Computed values

Crystal	Symmetry	System	Functional	Remark	Cell volume per atom [Å3/atom]	experimental value
trigonal Mo4Co3Pt3	P3m1	-	r2SCAN	-	14	-
tetragonal Cd2InVAs4	I-4	biaxial ε_∥ = +0.75%, (001) plane	HSE03	-	27	-
Au3NbSeTe3	R3m	-	HSE06	-	30	-
tetragonal Ni5GaP	P4/mmm	biaxial ε_∥ = -1.6%, (100) plane	PET-OMat-S (machine-learned potential)	-	11	-
elpasolite cesium sodium scandium chloride	-	-	r2SCAN	-	29	-
tetragonal NiPdHg2	P4/mmm	-	r2SCAN	-	17	-
tetragonal MnNi2Ga3	P4/mmm	-	PBEsol	not the ground state	12	-
orthorhombic Pb4GaTaO8	Cmmm	-	MACE-MPA-0 (machine-learned potential)	-	15	-
MgB4	Pnma	-1.2% biaxial strain in the (100) plane	r2SCAN	-	9	unstrained MgB4 (Pnma): volume = 9.04 Å³/atom (diffraction)
monoclinic FePd2Ni	P2/m	-	EAM (force field)	-	13	-
tetragonal gadolinium copper oxide (Gd2CuO4)	I4/mmm	under 8 GPa	PBEsol	-	12	Gd2CuO4 (I4/mmm) at ambient pressure: volume = 12.75 Å³/atom (diffraction)
trigonal NbPtSSe3	P3m1	-	LDA	-	20	-